Crystal, Symmetry, Functional, Cell volume per atom [Å3/atom], experimental value
FrRbGaF5, "Pmmm, no. 47", DFT (r2SCAN), 21, -
MgCuGa, "Imma, no. 74", DFT (r2SCAN), 15, -
Si2O3Cl2, I213, DFT (r2SCAN), 22, "Si2O3Cl2 (R-3): volume 20.34 Å³/atom (291 K, diffraction)"
Cs2ReCl6, Fm-3m, DFT-PBE, 33, volume 29.96 Å³/atom (diffraction)
CuCo(CO3)2, "P-1, no. 2", DFT (r2SCAN), 9, -
NaCoS2, "Pna21, no. 33", r2SCAN+rVV10, 20, -
K3NaFe2O8, "P-3m1, no. 164", r2SCAN+U, 15, -
manganese(III) oxide (Mn2O3), "R3, no. 146", r2SCAN+U, 10, Mn2O3 (Ia-3): volume 10.48 Å³/atom (diffraction)
CaLa3CuBi4, R3m, DFT-PBE, 33, -
YSn, "I41/amd, no. 141", DFT (r2SCAN), 28, -
GaV2Cl7, R-3, r2SCAN+rVV10, 24, -
AuAl, Pnma, DFT (r2SCAN), 17, -